Calculated properties

1. delafossite AgAlO$_{2}$ in R$\bar{3}$m, rhombohedral, +1% biaxial strain in the (0001) plane: PET-OMat-S+D3(BJ) (machine-learned potential) volume per atom 11.2 Å3/atom [measured: unstrained AgAlO2 (P63/mmc): volume = 11.09 Å³/atom (diffraction)]
2. ZrVMo in P3m1, trigonal: r2SCAN volume per atom 17.0 Å3/atom
3. MgNbGa$_{2}$ in P4/mmm, tetragonal: LDA volume per atom 15.8 Å3/atom
4. Al$_{5}$P$_{3}$As$_{2}$ in Imm2, orthorhombic, at 2 GPa: PBEsol volume per atom 20.9 Å3/atom